We ran PBE on LaZnSbSe (P4/nmm) and found that its lowest Γ-point phonon frequency excluding acoustic modes (imaginary reported as negative) is 38.89 cm⁻¹.

We ran LDA on IrMn intermetallic (P4/mmm) ((001)-plane biaxial strain: -2.4%) and found that its total magnetic moment per atom is 0.0 Bohr magnetons per atom.

When Cr4AlN3 (P63/mmc) is calculated with PBEsol, the total magnetic moment per atom is 0.8 Bohr magnetons per atom.

When Co$_4$GaGe$_3$ (cobalt gallium germanide) (R3) is calculated with PBEsol, the lattice parameter a is 6.447 angstrom, the length of lattice vector c is 8.011 angstrom, the density ρ is 9.041 g/cc, the mean nearest-neighbour (NN) spacing is 2.358 angstrom, the min. Ga–1NN distance is 2.412 angstrom and the maximum distance from Ga to its first-shell neighbors is 2.822 angstrom.

When ordered SrGa$_{1.5}$Al$_{2.5}$ (P2) (under an applied pressure of 2 GPa) is calculated with r2SCAN, the average DOS within approximately ±0.2 eV of the Fermi level is 0.209 states/eV per atom.

When ordered Mo$_{0.5}$W$_{0.5}$ (Cmmm) (in the TiW lattice) is calculated with PET-MAD-S 1.6 (machine-learned potential), the lowest Γ-point phonon frequency excluding acoustic modes (imaginary reported as negative) is 123.6 cm⁻¹.

When HfWC2 (R-3m) is calculated with SCAN, the computed electronic band gap is 0.0 eV.

When Li$_4$V$_3$Cr$_5$O$_{16}$ (lithium vanadium chromium oxide) (Cm) is calculated with PBE+U, the total magnetic moment per atom is 0.6 Bohr magnetons per atom.

When Si2GeC (P-4m2) (+1.6% uniaxial strain along [110], other dimensions held) is calculated with PBEsol, the average DOS within approximately ±0.2 eV of the Fermi level is 0.209 states/eV per atom and the mean Fermi speed is 4.978 10⁵ m/s.

We ran GW (G0W0 from PBE) on vacancy-ordered double perovskite cesium tin(IV) chloride ((001)-plane biaxial strain: +1.5%) and found that its computed electronic band gap is 5.3 eV. When unstrained Cs2SnCl6 (vacancy-ordered double perovskite, Fm-3m) is measured, the band gap is 3.9 eV.

When ordered AlSe$_{0.25}$S$_{0.75}$ (Pm) is calculated with PBEsol, the computed electronic band gap is 1.7 eV.

We ran PET-OMat-S (machine-learned potential) on CoSe (cobalt(II) selenide) (P6$_3$/mmc) (remark: without LO-TO splitting) and found that its top zone-centre optical mode is 224 cm⁻¹.

When ordered Hf$_{0.5}$Ti$_{0.5}$Se$_2$ (Pc) is calculated with PBEsol (remark: doubtful: the gap is so narrow that the bands may be inverted), the directionally averaged hole effective mass (harmonic mean) is 0.343 mₑ.

We ran PET-MAD-S 1.6 (machine-learned potential) on ordered Si$_{0.3}$Ge$_{0.7}$ (Cm) and found that its formation enthalpy is 0.0 eV atom⁻¹.

When CuAlSSe (R3m) is calculated with revPBE+D3(BJ) (remark: without LO-TO splitting), the top zone-centre optical mode is 537 cm⁻¹.

When CeYCo$_4$Si$_4$ (cerium yttrium cobalt silicide) (C2/m) ((001)-plane biaxial strain: -2%) is calculated with LDA, the maximum distance from Si to its first-shell neighbors is 2.432 angstrom and the lattice strain Δd/d$_0$ of the (001) planes is 1.586 %.

We ran HSE06@PBE on GaAlO$_3$ (gallium aluminum oxide) (Cm) and found that its computed electronic band gap is 5.1 eV. In the lab, GaAlO3 (alloy, R-3c) shows a band gap of 6.45 eV (film, XPS energy-loss onset).

We ran r2SCAN on Hf2N2O (P-1) and found that its density ρ is 10.70 g/cc, its mean nearest-neighbour (NN) spacing is 2.053 angstrom, its lattice parameter a is 5.445 angstrom, its b-axis length is 5.780 angstrom and its length of lattice vector c is 7.942 angstrom.

We ran PBE on HfZr$_2$TiSi$_4$ (hafnium zirconium titanium silicide) (Pm) ((001)-plane biaxial strain: -2%) (remark: doubtful: the average over energy may be far from the value at the Fermi level itself, and can even change the other way) and found that its average DOS within approximately ±0.4 eV of the Fermi level is 0.336 states/eV per atom.

When trigonal K$_3$NaSe$_2$O$_8$ is calculated with MACE-MPA-0 (machine-learned potential), the volume is 17 Å³/atom. Experiment gives it a volume of 16.29 Å³/atom (diffraction).

We ran MACE-MPA-0 (machine-learned potential) on VNbC2 (P-6m2) and found that its formation enthalpy is -0.2 eV atom⁻¹.

When In2PAs (P-4m2) (-1% biaxial strain in the (110) plane) is calculated with GFN1-xTB (tight binding), the strain energy E$_s$ is 0.974 meV/atom and the average in-plane normal stress (+ tensile, − compressive) is -0.593 GPa.

We ran PET-MAD-S 1.6 (machine-learned potential) on HfGeTiSiO$_8$ (I$\bar{4}$m2) (under an applied pressure of 20 GPa) and found that its volume is 10 Å³/atom.

When Fe$_2$CoNi$_2$ intermetallic (I4mm) is calculated with EAM (force field) (remark: doubtful: it relaxed to a cell whose proportions differ from the given one's by over 8%), the G$_{VRH}$ is 41.65 GPa, the E$_{VRH}$ is 113.8 GPa, the stiffness matrix element C11 is 146.5 GPa, the stiffness matrix element C12 is 134.9 GPa, the stiffness matrix element C13 is 139.7 GPa and the stiffness matrix element C33 is 158.6 GPa.

We ran r2SCAN on SrNi$_2$BiP (strontium nickel bismuth phosphide) (I4mm) and found that its density ρ is 7.291 g/cc, its mean nearest-neighbour (NN) spacing is 2.497 angstrom, its lattice parameter a is 3.990 angstrom, its length of lattice vector c is 12.73 angstrom and its ⟨d$_{NN}$⟩ (Ni site, 2-fold coordination) is 2.212 angstrom.

We ran PBEsol on GeSn$_2$N$_4$ (P2$_1$/m) (+1% axial strain in the [001] direction) and found that its strain energy E$_s$ is 0.512 meV/atom and its uniaxial stress (tension positive) is 1.165 GPa.

When HfMoN2 (P-3m1) is calculated with RPBE (remark: without LO-TO splitting), the top zone-centre optical mode is 515 cm⁻¹.

When cubic BTO is calculated with r2SCAN, the volume is 13 Å³/atom. In the lab, BaTiO3 (Pm-3m) shows a volume of 12.87 Å³/atom (diffraction).

We ran PBEsol on K$_3$Ta$_2$NbO$_9$ (potassium tantalum niobium oxide) (P4/mmm) ((110)-plane biaxial strain: +2%) and found that its strain energy E$_s$ is 11.70 meV/atom and its average in-plane normal stress (+ tensile, − compressive) is 7.316 GPa.

When ZnIn$_2$Te$_4$ (zinc indium telluride) (I$\bar{4}$) (under an applied pressure of 6 GPa) is calculated with PBE+D3(BJ), the directionally averaged hole effective mass (harmonic mean) is 0.150 mₑ.

When YSi (yttrium monosilicide) (Pm$\bar{3}$m) is calculated with r2SCAN (remark: doubtful: it includes the strain energy of another functional's geometry), the relative energy vs. the Cmcm polymorph is 486.3 meV/atom.

When TaMoS$_2$Se$_2$ (P$\bar{6}$m2) ((0001)-plane biaxial strain: -2%) is calculated with RPBE, the average DOS within approximately ±0.2 eV of the Fermi level is 0.509 states/eV per atom.